Simulation summary

Ni2 W1 (Cmcm) by r2SCAN meta-GGA → energy of formation -0.01 eV/atom
C2 Ga1 In1 V4 (P-6m2), 1:1 superlattice by RPA@r2SCAN → energy of formation -0.48 eV/atom
Cl1 I1 O4 Sb2 Sn2 (Amm2) by DFT-LDA (remark: doubtful: it includes the strain energy of another functional's geometry) → energy of formation -1.25 eV/atom
Cr1 Fe2 Ru1 (I-4m2) by r2SCAN meta-GGA (remark: doubtful) → energy of formation 0.14 eV/atom
Ir6 Nb1 Ta1 (P-3m1), 2:2 superlattice by DFT (PBEsol) → energy of formation -0.66 eV/atom
Ca2LaScCu2Se6 (P-1), 2 + 2 superlattice by r2SCAN meta-GGA → energy of formation -1.68 eV/atom
C1 Cu1 In1 Tb1 Y1 (Pmmm), 3:3 superlattice by DFT (PBEsol) → energy of formation -0.27 eV/atom
Cu1 Li1 P2 Sr2 (Pmm2), 1:1 superlattice by rMS-RPBEl → energy of formation -0.83 eV/atom
Au1 Pd1 Sn8 (P2/c), 2:2 superlattice by PET-MAD-S 1.6 (machine-learned potential) → energy of formation -0.06 eV/atom
N2 Sc3 Y3 Zn2 (R-3m), 1:1 superlattice by PET-MAD-S 1.6 (machine-learned potential) → energy of formation -0.98 eV/atom
In2 S1 Se1 (P4/nmm), 2:2 superlattice by r2SCAN meta-GGA → energy of formation -0.55 eV/atom
Fe3 Ge2 Mn3 (Pmmm), 1:1 superlattice by DFT-LDA (remark: doubtful: it includes the strain energy of another functional's geometry) → energy of formation -0.14 eV/atom
Fe2 La1 Sc1 W2 (Pmna), 2:2 superlattice by DFT (PBEsol) → energy of formation 0.16 eV/atom
CuAu-ordered CuInS2 by DFT (PBEsol) → energy of formation -0.52 eV/atom; vs experiment: CuInS2 (I-42d): formation enthalpy -222 kJ/mol (give or take 0.034, from 902 to 1,110 K, by Knudsen-cell mass spectrometry)
Ti4AlGaO2 (P-6m2), 1 + 1 superlattice by HSE06 hybrid DFT → energy of formation -1.52 eV/atom
Au6 Nb1 Ta1 Zn4 (P4/mmm), 1:1 superlattice by MACE-MPA-0 (machine-learned potential) → energy of formation -0.17 eV/atom